First-principles data

Formula & Space group & Case & measured & Method & Remark & Result \\
\hline
trigonal CdMnTe$_{2}$ & P-3m1 & under uniaxial strain of -2% in the [0001] direction & - & DFT-LDA & - & a 4.102 Å; c 6.549 Å; mass density 7.354 g cm⁻³; avg. NN distance r$_{NN}$ 2.833 Å; shortest Te nearest-neighbour distance 2.784 Å; longest Te bond length in the first coordination shell 2.981 Å \\
monoclinic GeN$_{8}$Si$_{5}$ & Pm & under biaxial strain of -1.2% in the (100) plane & - & DFT (PBEsol) & - & a 7.708 Å; b-axis lattice constant 2.903 Å; c 7.608 Å; mass density 3.635 g cm⁻³; avg. NN distance r$_{NN}$ 1.734 Å; shortest Ge nearest-neighbour distance 1.788 Å \\
NbSSe & P-6m2 & - & - & PBE+D3(BJ) & - & a 3.361 Å; c 23.69 Å; mass density 5.846 g cm⁻³; avg. NN distance r$_{NN}$ 2.518 Å; shortest Nb nearest-neighbour distance 2.462 Å; longest Nb bond length in the first coordination shell 2.596 Å \\
Sr2TiSnO6 & Fm-3m & at 3 GPa & - & DFT (PBE) & - & a 8.004 Å; mass density 5.670 g cm⁻³; avg. NN distance r$_{NN}$ 2.138 Å; shortest O nearest-neighbour distance 1.953 Å; longest O bond length in the first coordination shell 2.049 Å; dilatation ΔV/V -1.835 % \\
PdNi6In5 & Imm2 & +2% biaxial strain in the (001) plane & - & DFT (PBEsol) & - & a 5.214 Å; b-axis lattice constant 8.807 Å; c 8.723 Å; mass density 8.562 g cm⁻³; avg. NN distance r$_{NN}$ 2.559 Å; shortest Ni nearest-neighbour distance 2.524 Å \\
spinel trihafnium tetranitride & - & - & - & DFT (PBEsol) & doubtful & a 8.984 Å \\
trigonal Ba$_{2}$CoCuO$_{6}$ & P-3m1 & under uniaxial strain of -1.5% in the [0001] direction & - & DFT (PBEsol) & - & a 5.637 Å; c 4.739 Å; mass density 6.280 g cm⁻³; avg. NN distance r$_{NN}$ 2.061 Å; shortest Co nearest-neighbour distance 1.864 Å; longest Co bond length in the first coordination shell 1.864 Å \\
hexagonal Al$_{3}$C$_{3}$Sc & P6$_{3}$/mmc & - & a = 3.355, c = 16.776 Å (diffraction) & r2SCAN meta-GGA & - & a 3.346 Å; c 16.72 Å; mass density 3.317 g cm⁻³; avg. NN distance r$_{NN}$ 2.060 Å; shortest C nearest-neighbour distance 1.932 Å; longest C bond length in the first coordination shell 2.058 Å \\
monoclinic O$_{6}$SnTi$_{2}$ & C2 & under biaxial strain of +0.5% in the (001) plane & - & DFT (PBEsol) & - & a 9.910 Å; b-axis lattice constant 5.585 Å; c 6.166 Å; mass density 3.021 g cm⁻³; avg. NN distance r$_{NN}$ 1.819 Å; shortest Ti nearest-neighbour distance 1.803 Å \\
hexagonal CoSc$_{6}$Te$_{2}$ & P-62m & under uniaxial strain of -1.5% in the [0001] direction & unstrained CoSc6Te2 (P-62m): a = 7.718 Å (polycrystal, 295 K, powder X-ray diffraction) & DFT (PBEsol) & - & a 7.682 Å; c 3.641 Å; mass density 5.211 g cm⁻³; avg. NN distance r$_{NN}$ 2.804 Å; shortest Co nearest-neighbour distance 2.570 Å; longest Co bond length in the first coordination shell 2.570 Å \\
orthorhombic CoCu$_{2}$Ni$_{2}$Rh & Pmm2 & - & - & DFT (PBEsol) & - & a 2.543 Å; b-axis lattice constant 3.510 Å; c 7.622 Å; mass density 9.920 g cm⁻³; avg. NN distance r$_{NN}$ 2.461 Å \\
MgPbSSe & R3m & - & - & DFT (PBE) & - & a 4.036 Å; c 20.30 Å; mass density 5.961 g cm⁻³; avg. NN distance r$_{NN}$ 2.796 Å \\
CuZnPI & Pmm2 & at 1 GPa & - & r2SCAN meta-GGA & - & a 3.684 Å; b-axis lattice constant 4.071 Å; c 6.131 Å; mass density 5.180 g cm⁻³; avg. NN distance r$_{NN}$ 2.365 Å \\
tetragonal GeSe$_{4}$Sn$_{3}$ & P4/mmm & - & - & r2SCAN meta-GGA & - & a 4.198 Å; c 11.81 Å; mass density 5.941 g cm⁻³; avg. NN distance r$_{NN}$ 2.892 Å \\
hexagonal Mn$_{12}$P$_{7}$Sm$_{2}$ & P-6 & - & - & DFT (PBE) & - & a 9.336 Å; c 3.623 Å \\
InGa2Al2As5 & Cm & - & - & r2SCAN meta-GGA & - & a 13.48 Å; b-axis lattice constant 4.069 Å; c 9.977 Å; mass density 4.755 g cm⁻³; avg. NN distance r$_{NN}$ 2.470 Å; β (conventional cell) 119.4 degrees \\
tetragonal CuGdLaO$_{4}$ & I4mm & under biaxial strain of -1.5% in the (001) plane & - & DFT (PBE) & - & a 3.904 Å; c 12.43 Å; mass density 7.428 g cm⁻³; avg. NN distance r$_{NN}$ 2.152 Å; shortest Cu nearest-neighbour distance 1.952 Å; longest Cu bond length in the first coordination shell 1.952 Å \\
beta-hafnium molybdate & - & under biaxial strain of -1% in the (001) plane & HfMo2O8 (C2/c): a = 11.414, b = 7.91, c = 7.439 Å (powder X-ray diffraction, on the paper's own axes) & DFT (PBEsol) & - & a 11.36 Å; b-axis lattice constant 7.693 Å; c 7.394 Å; mass density 6.000 g cm⁻³; avg. NN distance r$_{NN}$ 1.826 Å; shortest O nearest-neighbour distance 1.693 Å \\
PbCd2SeTe2 & Imm2 & - & - & r2SCAN meta-GGA & - & a 4.576 Å; b-axis lattice constant 4.753 Å; c 20.29 Å; mass density 5.766 g cm⁻³; avg. NN distance r$_{NN}$ 2.812 Å; shortest Se nearest-neighbour distance 2.699 Å \\
orthorhombic Si$_{2}$TaTi & Pmm2 & - & - & DFT (PBE) & - & a 3.541 Å; b-axis lattice constant 3.793 Å; c 4.561 Å; mass density 7.724 g cm⁻³; avg. NN distance r$_{NN}$ 2.605 Å \\
rhodochrosite (manganous carbonate) & - & ISPIN = 1 & MnCO3 (rhodochrosite, R-3c): a = 4.769, c = 15.654 Å (natural crystal, about 91 mol% MnCO3 with Fe, Mg, Ca); MnCO3 (rhombohedral, R-3c): density = 3.7 g/cm³ (single crystal) & DFT (PBE) & - & a 4.572 Å; c 14.21 Å; mass density 4.453 g cm⁻³; avg. NN distance r$_{NN}$ 1.449 Å \\
Ge3Si5 & Cmm2 & - & - & r2SCAN meta-GGA & - & a 7.802 Å; b-axis lattice constant 7.807 Å; c 5.517 Å; mass density 3.541 g cm⁻³; avg. NN distance r$_{NN}$ 2.377 Å; shortest Si nearest-neighbour distance 2.365 Å \\
rhombohedral Cr$_{3}$LiMn$_{2}$O$_{8}$ & R-3m & - & - & PBE+U & - & a 5.983 Å; c 14.77 Å \\
GaS & R-3m & - & a = 3.605, c = 23.45 Å (3-layer polytype, powder X-ray diffraction); GaS (P63/mmc): density = 3.86 g/cm³ (298 K) & PBE+D3(BJ) & - & a 3.616 Å; c 23.08 Å; mass density 3.880 g cm⁻³; avg. NN distance r$_{NN}$ 2.358 Å; shortest Ga nearest-neighbour distance 2.358 Å; longest Ga bond length in the first coordination shell 2.450 Å \\
orthorhombic Cu$_{5}$NiSn$_{2}$ & Amm2 & at 10 GPa & - & DFT (PBEsol) & - & a 4.187 Å; b-axis lattice constant 5.264 Å; c 9.261 Å; mass density 9.986 g cm⁻³; avg. NN distance r$_{NN}$ 2.531 Å; shortest Cu nearest-neighbour distance 2.488 Å \\
monoclinic Al$_{3}$InN$_{4}$ & Cm & under uniaxial strain of -1.5% in the [010] direction & - & r2SCAN meta-GGA & - & a 11.81 Å; b-axis lattice constant 3.154 Å; c 5.600 Å; mass density 4.536 g cm⁻³; avg. NN distance r$_{NN}$ 1.911 Å; shortest N nearest-neighbour distance 1.852 Å \\
monoclinic GeO$_{4}$Si & P2$_{1}$/c & under uniaxial strain of +1.5% in the [001] direction & - & r2SCAN meta-GGA & - & a 5.125 Å; b-axis lattice constant 4.279 Å; c 5.182 Å; mass density 5.298 g cm⁻³; avg. NN distance r$_{NN}$ 1.786 Å; shortest Ge nearest-neighbour distance 1.865 Å \\
RbVCl3 & P63/mmc & +2.25% biaxial strain in the (0001) plane & unstrained RbVCl3 (P63/mmc): a = 7.051, c = 5.985 Å (diffraction) & DFT (PBE) & - & a 7.303 Å; c 6.208 Å; mass density 2.811 g cm⁻³; avg. NN distance r$_{NN}$ 2.727 Å; shortest Rb nearest-neighbour distance 3.655 Å; longest Rb bond length in the first coordination shell 3.841 Å \\
orthorhombic Hf$_{2}$O$_{8}$SnZr & Cmmm & at 3 GPa & - & DFT (PBE) & - & a 6.827 Å; b-axis lattice constant 6.858 Å; c 6.460 Å; mass density 7.630 g cm⁻³; avg. NN distance r$_{NN}$ 2.085 Å; shortest Zr nearest-neighbour distance 2.098 Å \\
trigonal Ga$_{2}$InN$_{3}$ & P-3m1 & under uniaxial strain of -2% in the [11-20] direction & - & DFT (PBE) & - & a 3.134 Å; c 7.710 Å; mass density 7.621 g cm⁻³; avg. NN distance r$_{NN}$ 2.155 Å; shortest In nearest-neighbour distance 2.301 Å; longest In bond length in the first coordination shell 2.303 Å \\
Y3In2Al3N8 & Cm & - & - & DFT (PBEsol) & - & a 21.05 Å; b-axis lattice constant 3.204 Å; c 5.597 Å; mass density 6.097 g cm⁻³; avg. NN distance r$_{NN}$ 2.171 Å; β (conventional cell) 95.79 degrees \\
rhombohedral As$_{3}$Ga$_{2}$In$_{2}$P & R3m & - & - & DFT-LDA & - & a 4.077 Å; c 40.21 Å; mass density 5.377 g cm⁻³; avg. NN distance r$_{NN}$ 2.462 Å \\